According to hybrid DFT (HSE06), a slab model of the (100) surface of MoV₃ (about 9 Å thick ({100} on the underlying cubic axes), with Nb for the outermost V) has an E_vac − E_F of 4.2 eV. At the PET-OMat-S (machine-learned potential) level, Al₅CoCu₄ (space group C2/m) shows an atomic volume of 14 Å³/atom. According to hybrid DFT (HSE06), InLaMgSr (space group F4̄3m) (remark: doubtful: it includes the strain energy of another functional's geometry) has a formation energy of -0.4 eV per atom. According to hybrid DFT (HSE06), the (110) surface of FeNiZn2 (space group P4/mmm) (7.4 Å film) has a net magnetic moment μ of 0.8 μB/atom. According to hybrid DFT (HSE06), the neutral H interstitial in ordered Sn₀.₂₅Si₀.₂₅Ge₀.₅ (space group Amm2) (32-atom cell, from the pure elements) (remark: doubtful: it includes the strain energy of another functional's geometry) has an E_form of 1.6 eV. At the HISS level, a substitutional Ra impurity at the K site (site 3 of 3) in K₂SO₃ (potassium sulphite) (space group P3̄m1) (1 in 12) shows a net magnetic moment of the simulation cell (spin only) of 1 μ_B and a largest atomic spin magnetic moment of 0.089 μ_B. At the SCAN+rVV10 level, a 2D sheet of ordered SnS₀.₅Se₁.₅ (space group P1̄) (1 layer) shows an ionization potential (IP) of 6.4 eV. According to DFT (PBEsol), the (110) surface plane of HfIr₂Y (space group P4/mmm) (4.5 Å film) has an E_vac − E_F of 3.7 eV. According to DFT (LDA), the (101̄0) surface plane of AlNi₅ (space group P6̄2m) (14.9 Å film) has a net magnetic moment μ of 0.2 μB/atom. At the hybrid DFT (HSE06) level, Bi substituting for Zr (site 1 of 2) in Zr2TiSiO8 (space group Cmm2) (1 in 8) shows a calculated maximum gap around the Fermi energy of 1.530 eV, a calculated gap between the highest occupied and lowest unoccupied levels of 0.909 eV, a net magnetic moment of the simulation cell (spin only) of 1 μ_B and a largest atomic spin magnetic moment of 0.175 μ_B. According to HISS, the (100) surface plane of AsIn₃SSe₂ (space group Pmn2₁) (8.2 Å film) has a calculated bandgap of 2.3 eV. At the DFT (PBEsol) level, a neutral Fe vacancy (next to 11 Fe and 3 Rh) in Fe7Rh (space group R-3m) (32-atom cell, Fe-rich) shows an E_form of 2.2 eV. At the HSE06+D3 level, a 2D sheet of F₂O₆P₂Ti (space group P3̄m1) (1 layer) shows a cleavage energy E_cl of 0.2 J/m². According to r2SCAN+D3(BJ), a neutral Cu-on-S antisite in CuS2 (space group R-3m) (24-atom cell, Cu-rich) has an E_form of 0.8 eV. At the DFT (PBEsol) level, Hf₃Pd₅ (space group P4/mmm) shows a D(E) averaged from about 0.2 eV below to about 0.2 eV above E_F of 0.492 states/eV per atom, a Hill-averaged shear modulus G_H of 56.72 GPa, a VRH-averaged elastic modulus E of 153.7 GPa, a stiffness matrix element C11 of 220.8 GPa, a stiffness matrix element C12 of 177.0 GPa and a stiffness matrix element C13 of 126.8 GPa. At the GFN1-xTB (tight binding) level, In substituting for Ge in GeSi12C (space group R3m) (1 in 4) shows a D(E) averaged from about 0.4 eV below to about 0.4 eV above E_F of 0.118 states/eV per atom. According to HSE12s, the (110) surface plane of Cu₂MoNi (space group P4mm) (5.5 Å film) has an E_vac − E_F of 4.2 eV. According to optPBE-vdW, ordered MoAs₀.₂₅P₀.₇₅ (space group Pm) has a D(E) averaged from about 0.4 eV below to about 0.4 eV above E_F of 0.644 states/eV per atom and an enthalpy of mixing ΔH_mix from the Pnma end members MoAs and MoP of 9.055 meV per atom. Experimentally, AgCNS (C2/c) has a band gap of 3.4 eV (powder, nanostructure, diffuse reflectance). At the DD-PBE0 level, a substitutional Se impurity at the S site in AgCNS (space group Pnnm) (1 in 16) shows a calculated maximum gap around the Fermi energy of 4.471 eV and a calculated gap between the highest occupied and lowest unoccupied levels of 4.471 eV. At the r2SCAN+rVV10 level, neutral antisite Tc on the Cl sublattice in Cl₂F₂Tc (space group Cmmm) (30-atom cell) shows a mean radial displacement of the defect's first coordination shell (positive outward) of -0.376 Å and a greatest distance moved by any host atom of 0.589 Å. At the HISS level, the (112̄0) surface plane of CaHgO₂ (space group P6₃/mmc) (7.1 Å film) shows a calculated E_g (direct) of 4.525 eV. At the DFT (PBEsol) level, the neutral H interstitial in F₆NbZn (space group P312) (24-atom cell, from the pure elements) shows an E_form of 0.4 eV. According to PET-OMAD-S (machine-learned potential), CdMgTe₅Zn₃ (space group Cm) has a lowest q = 0 optical phonon frequency ν_opt (minus sign if imaginary) of 37.06 cm^-1. According to AM05, Ni₅PdPt₂ (space group R3m) has a D(E) averaged from about 0.4 eV below to about 0.4 eV above E_F of 1.496 states/eV per atom, a spin polarization near the Fermi level of -58.86 % and a largest atomic spin magnetic moment of 0.748 μ_B. According to DFT (r2SCAN), the (100) surface plane of GaRuV (space group I4mm) (10.5 Å film) has an average distance from each atom to its closest neighbor of 2.450 Å, a geometric slab thickness excluding atomic radii of 9.753 Å and a minimum interatomic distance of 2.301 Å. At the WC level, the (001) surface plane of C₃Nb₂Y₂ (space group C2/m) (10.9 Å film) (remark: doubtful: it includes the strain energy of another functional's geometry) shows a specific surface energy of 1.9 J/m². According to DD-RSH-CAM, Cs3CrF6 (space group Fm-3m) has a largest atomic spin magnetic moment of 2.654 μ_B. At the hybrid DFT (HSE06) level, the (110) surface plane of Te₄Tl₄Zr (space group C2/m) (8.1 Å film) shows an average distance from each atom to its closest neighbor of 2.944 Å, a geometric slab thickness excluding atomic radii of 6.998 Å and a minimum interatomic distance of 2.747 Å. At the PBEsol+D3(BJ) level, InGaAl2B2As6 (space group Pm) (remark: doubtful: it includes the strain energy of another functional's geometry) shows an enthalpy of mixing ΔH_mix from the Pm end members InAlBAs₃ and GaAlBAs₃ of 1.277 meV per atom. According to DFT (PBEsol), a substitutional In impurity at the Sn site in Ir₂La₃PtSn₃ (space group P31m) (1 in 9) has a D(E) averaged from about 0.4 eV below to about 0.4 eV above E_F of 0.517 states/eV per atom. According to r2SCAN+D3(BJ)-ATM+SOC, neutral interstitial La in AgAl₇La₂ (space group P4̄m2) (30-atom cell) has a D(E) averaged from about 0.4 eV below to about 0.4 eV above E_F of 0.407 states/eV per atom. At the r2SCAN+rVV10 level, a neutral vacant Ga site (next to 1 In and 3 Te) in a sheet of GaIn₂Se₂Te (36-atom cell) shows a net magnetic moment of the simulation cell (spin only) of 1 μ_B and a largest atomic spin magnetic moment of 0.289 μ_B.